With MACE-MPA-0 (machine-learned potential), we obtain for Te3SeO12 (space group P4/m) (at 5 GPa) a volume of 12 Å³ per atom.

With DFT-r2SCAN, we obtain for ordered In0.75Ga0.25Se (space group #65) (uniaxial strain ∥ [001]: +1.5%) a volume of 25 Å³ per atom.

With GFN1-xTB (tight binding), we obtain for TaSi5Ge6 (space group #115) (at 6 GPa) a volume of 21 Å³ per atom.

With DFT-PBEsol, we obtain for CuAu-I-type GaSb0.5As0.5 (biaxial ε∥ = +0.8%, (100) plane) a volume of 26 Å³ per atom.

Calculations on Mg2C2O3Se3 (space group #5) with DFT-PBE yield a volume of 21 Å³ per atom.

Calculations on In2NiAg (space group #216) with DFT-PBE yield a volume of 19 Å³ per atom.

Calculations on Na3SbS4 (space group #217) (uniaxial strain ∥ [111]: +1%) with MACE-MPA-0+D3(BJ) (machine-learned potential) yield a volume of 22 Å³ per atom. In experiments on unstrained Na3SbS4 (P-421c), the volume is 23.39 Å³/atom (diffraction).

Calculations on ordered Cd0.25Mg0.75S0.5Se0.5 (space group #156) with DFT-PBEsol yield a volume of 25 Å³ per atom.